DFT results

| Compound | Symmetry | System | Method | Result | experiment |
|---|---|---|---|---|---|
| AgGaTe2 | Pna21, #33 | - | HSE06 | computed band gap 1.35 eV | AgGaTe2 (chalcopyrite, I-42d): band gap = 1.32 eV (300 K) |
| Zr2N2Po | P21/m, #11 | - | HSE06 | computed band gap 1.07 eV | - |
| Y4Zr3N8 | P4132, #213 | - | HSE06 | atomic volume 14.2 Å³/atom | - |
| Fe7Ga3 | C2/m | - | r²SCAN | shear modulus μ 50 GPa; Young's modulus 135 GPa | - |
| Na2TeO3 | P21/c | - | HSE06 | computed band gap 4.33 eV | - |
| LaMoN3 | C2/c, #15 | - | r²SCAN | ρ 5.63 g/cm3; ΔE vs. competing phases -10 meV/atom; cohesive energy Ec 5.89 eV atom⁻¹ | - |
| MnGeO4 | P42/m, #84 | - | r²SCAN | bulk modulus B 147 GPa | - |
| BeHfTe | P-3m1, #164 | - | r2SCAN+rVV10 | formation enthalpy -0.47 eV atom⁻¹ | - |
| inverse spinel NiGa2O4 | P4122, #91 | - | r2SCAN+U | computed minimum direct band gap 2.64 eV; computed band gap with SOC 2.57 eV | NiGa2O4 (alloy, Fd-3m): band gap = 3.8 eV (film, spectroscopic ellipsometry) |
| CuReO4 | Fd-3m | - | r²SCAN | bulk modulus B 90 GPa | CuReO4 (I41cd): bulk modulus = 26 GPa (295 K, synchrotron X-ray diffraction in a diamond anvil cell with helium) |
| V4RuAu2 | I4/mmm, #139 | - | r²SCAN | ρ 11.37 g/cm3; ΔE vs. competing phases 105 meV/atom; cohesive energy Ec 4.71 eV atom⁻¹; density of states at the Fermi level 0.65 per eV per atom | - |
| MgNiIr4Zn2 | Pmn21 | (010) surface, slab: large | r²SCAN | DFT-r2SCAN H2O adsorption energy -0.38 eV; DFT-r2SCAN NH3 adsorption energy -1.02 eV; adsorption energy of H2O relative to that of NH3 at the r²SCAN level 0.64 eV | - |
| ScAl(BO3)2 | R-3 | - | r²SCAN | ρ 3.53 g/cm3; ΔE vs. competing phases -1 meV/atom; cohesive energy Ec 6.80 eV atom⁻¹ | - |
| Cu2RuI5 | Cm | - | revTPSS | ρ 6.16 g/cm3; density of states at the Fermi level 0.74 per eV per atom | - |
| Rb3AlO3 | P-1, #2 | - | r²SCAN | bulk modulus B 37 GPa | - |
| CdCl2 | P-3m1, #164 | - | DD-RSH-CAM with spin-orbit coupling | computed band gap 6.60 eV | CdCl2 (phase not stated): band gap = 6.7 eV (35 K, approximate, onset of interband transition above exciton peak, reflectance) |